DFT results

pyrite-type SiN2 / r2SCAN / formation energy -0.63 eV/atom
zinc-blende stannous telluride / r2SCAN+rVV10 / formation energy 0.10 eV/atom [experimental value: SnTe (Fm-3m): formation enthalpy = -60.7 kJ/mol, or -0.315 eV/atom (298 K)]
trisodium orthovanadate (Imma) / r2SCAN / formation energy -2.32 eV/atom [experimental value: Na3VO4 (phase not stated): formation enthalpy = -1763.5 kJ/mol (298 K)]
InTiNbO5 (Pnma), no spin / r2SCAN / formation energy -2.65 eV/atom
CsCuZn12Al2 (P-62m) / r2SCAN+rVV10 / formation energy -0.02 eV/atom
Ga37As34 (P3m1) / r2SCAN+rVV10 / formation energy -0.35 eV/atom
Ni3GaSb (P-6m2) / r2SCAN+rVV10 / formation energy -0.32 eV/atom
NbIr3Au2 (P-3m1) / r2SCAN / formation energy -0.33 eV/atom
Ir3CuAl4 (Im-3m) / r2SCAN / formation energy -0.83 eV/atom
CrTe3 (P-1) / r2SCAN+D4 / formation energy -0.27 eV/atom
Mg7Ge9O24 (P1) / r2SCAN / formation energy -2.22 eV/atom
HgMo2Se4 (P-3m1) / r2SCAN / formation energy -0.63 eV/atom
wolframite-type MgWO4 (P2/c) / r2SCAN / formation energy -2.65 eV/atom [experimental value: formation enthalpy = -1515.9 kJ/mol (298.15 K, emf)]
ZrGeTe (P4/nmm) / r2SCAN / formation energy -0.89 eV/atom
Ni2MnGa (I4/mmm) / r2SCAN / formation energy -0.39 eV/atom [experimental value: Ni2MnGa (Fm-3m): formation enthalpy = -119.2 kJ/mol (298 K, direct reaction calorimetry)]
Cd5Zn(OH)S5Cl (Pm) / HSE06+D3 / formation energy -0.88 eV/atom
PbTiO4 (P2_1/c) / r2SCAN+rVV10 / formation energy -2.15 eV/atom
Cd2Zn3I8 (P2_1/m) / r2SCANh / formation energy -0.68 eV/atom
MnRh2Zn (Fm-3m) / r2SCAN / formation energy -0.46 eV/atom
SrMgCdP2 (P2_1/c) / PBEsol / formation energy -0.81 eV/atom
SrIr2O6 (P-31m) / HSE06 / formation energy -1.23 eV/atom
NbSi (I41/amd) / r2SCAN / formation energy -0.61 eV/atom
Zn4PS2Br (Pmn2_1) / r2SCAN / formation energy -0.76 eV/atom
Li7Nb9O18 (Cm) / r2SCAN / formation energy -2.48 eV/atom